Calculated properties

At the PBE+D3(BJ) level, MoSSe [C2/m] shows a unit-cell parameter a of 25.47 angstrom, a b lattice parameter of 3.211 angstrom, a lattice parameter c of 5.549 angstrom, a crystallographic density Dx of 6.181 g/cm3, an average distance from each atom to its closest neighbor of 2.439 angstrom and a conventional-cell β of 101.4 degrees. At the PW91 level, a sheet of Ge6Te5S shows an E_vac − E_CBM of 3.41 eV. According to GGA-PBEsol, the (110) facet of ordered Hf0.75Ti0.25C [P4/mmm] (11.4-Å-thick slab) has a density of states N(E) averaged over approximately EF ± 0.2 eV of 0.162 states/eV per atom. According to MACE-MPA-0 (machine-learned potential), LiInAg6O4 [R-3m] has an atomic volume of 18.6 Å³/atom. At the r²SCAN level, Sr substituting for Na in NaLi3S2 [Fd-3m] (1 in 4) shows a computed maximum bandgap in the neighbourhood of the Fermi energy of 3.661 eV and a computed energy separation between the highest filled and lowest empty states of 0.000 eV. At the GGA-PBEsol level, ScAl2In3N6 [C2/m] shows a B0 of 209 GPa. According to HSE, open-framework silicon (Si24) has a computed direct band gap of 1.117 eV. Experiment gives it a smallest direct gap of 1.39 eV (powder, optical absorption edge). According to PBE+D3(BJ), a neutral Mo vacancy (next to 6 S) in Mo2S3Se [P-3m1] (36-atom cell) (remark: doubtful: the moment doesn't fit the electron count, so bands are partly filled on this k-mesh) has a net spin magnetization integrated over the cell of 1.36 Bohr magnetons and a largest on-site spin moment of 0.125 Bohr magnetons.